When TiSnBa2O6 (space group Fm-3m, #225) ((001) plane strained biaxially by +2%) is calculated with DFT (LDA), the computed energy band gap is 2.6 eV.
When TiS3 (space group P2_1/m, #11) ((001) plane strained biaxially by +1.5%) is calculated with GW (G₀W₀@PBE), the computed energy band gap is 1.0 eV. Experimentally, unstrained TiS3 (P21/m) has a band gap of 0.9 eV (77 K, photocurrent spectroscopy).
When Co9NbTa2 (space group P4/mmm, #123) (at 5 gigapascals) is calculated with DFT (r2SCAN), the computed energy band gap is 0.0 eV.
We ran HSE06@PBE on HfZnO3 (space group R3c, #161) and found that its computed energy band gap is 5.4 eV.
When nevskite (BiSe) is calculated with r²SCAN+rVV10, the computed energy band gap is 0.0 eV.
When AlGaNAs (space group Pmm2, #25) (strained +5.4% in shear between [001] and [100]) is calculated with revPBE+D3, the computed energy band gap is 0.0 eV.
When layered hexagonal ScN is calculated with DFT (LDA), the computed energy band gap is 0.3 eV. Experimentally, ScN (Fm-3m) has a band gap of 0.9 eV.
We ran BLYP on ZrNbTi2Si4 (space group Pmm2) and found that its computed energy band gap is 0.0 eV.
When AlGaBAs3 (space group P6_3mc, #186) is calculated with vdW-DF-C09, the computed energy band gap is 0.0 eV.
We ran DFT (PBEsol) on AlGaIn2O6 (space group R3, #146) (strained +1.5% in shear between [11-20] and [1-100]) and found that its computed energy band gap is 2.1 eV.
When WSnSe4 (space group P2/m, #10) is calculated with DFT (PBEsol), the computed energy band gap is 0.0 eV.
When Au5Sb (space group R32, #155) ((0001) plane strained biaxially by -1.6%) is calculated with WC, the computed energy band gap is 0.0 eV.
We ran GW (G₀W₀@PBEsol) on CuH (space group P6_3mc, #186) ((10-10) plane strained biaxially by +2%) and found that its computed energy band gap is 0.8 eV.
We ran rev-vdW-DF2 on GaSbI (space group P-3m1, #164) (fixed GaBiI cell) and found that its computed energy band gap is 0.0 eV.
We ran PBE0@PBE on Pt3PO4F3 (space group R3, #146) and found that its computed energy band gap is 2.8 eV.
We ran DFT (PBE) on a sheet of In4AlGaSe6 and found that its computed energy band gap is 1.8 eV.
We ran hybrid DFT (HSE06) on rutile MgF2 and found that its computed energy band gap is 9.1 eV. Experimentally, it has an optical gap of 11.8 eV (single crystal, approximate one-photon absorption edge).
When Mo2WS6 (space group Cm, #8) (+1.5% [010] uniaxial strain) is calculated with GW (G₀W₀@PBE), the computed energy band gap is 1.1 eV.
We ran SCAN on TaSi2 (space group P6/mmm, #191) and found that its computed energy band gap is 0.0 eV. In the lab, TaSi2 (P6222) shows a band gap of 0 eV (a metal, no gap).
When RuMo2N3 (space group Cmc2_1, #36) is calculated with DFT (r2SCAN), the computed energy band gap is 0.0 eV.
When In4PO4I (space group C2/m) (on the lattice of Bi4PO4I) is calculated with hybrid DFT (HSE06), the computed energy band gap is 0.0 eV.
When ScGe2SbTe5 (space group P3m1) (+2% biaxial strain in the (0001) plane, other dimensions held) is calculated with DFT (LDA), the computed energy band gap is 0.3 eV.
When Mo4S3Se5 (space group P3m1, #156) is calculated with rev-vdW-DF2, the computed energy band gap is 0.6 eV.
When Sn2PbBaO6 (space group P4/mmm, #123) (+1% [001] uniaxial strain) is calculated with PBE0, the computed energy band gap is 3.4 eV.
We ran HSE06@PBE on high tridymite (SiO2) ((10-10) plane strained biaxially by -0.8%) and found that its computed energy band gap is 7.2 eV. When unstrained SiO2 (quartz, P3121) is measured, the band gap is 9.0 eV (approximate).
We ran HSE06@PBE on Ga4SeS3 (space group P3m1, #156) ((0001) plane strained biaxially by +1%) and found that its computed energy band gap is 2.0 eV.
We ran HSE06@PBE on Hf2ZrN4 (space group R3m, #160) and found that its computed energy band gap is 1.9 eV.
When AlAgSSe (space group R3m, #160) ((0001) plane strained biaxially by -3%) is calculated with r²SCAN+D3(BJ), the computed energy band gap is 0.6 eV.
We ran rSCAN on LaTaO4 (space group P-4m2) (on the lattice of LuTaO4) and found that its computed energy band gap is 1.9 eV.
When Sr3PCl3 (space group Pm-3m) is calculated with GW (G₀W₀@PBE), the computed energy band gap is 2.9 eV.
We ran DFT (r2SCAN) on Ru2NbTa (space group P4mm, #99) (under biaxial strain of +4.5% in the (110) plane, other dimensions fixed) and found that its computed energy band gap is 0.0 eV.
We ran LDA (VWN) on B1 PbSe (initially in the B1 phase) and found that its computed energy band gap is 0.2 eV. Experimentally, it has a band gap of 0.28 eV (cubic, 298 K).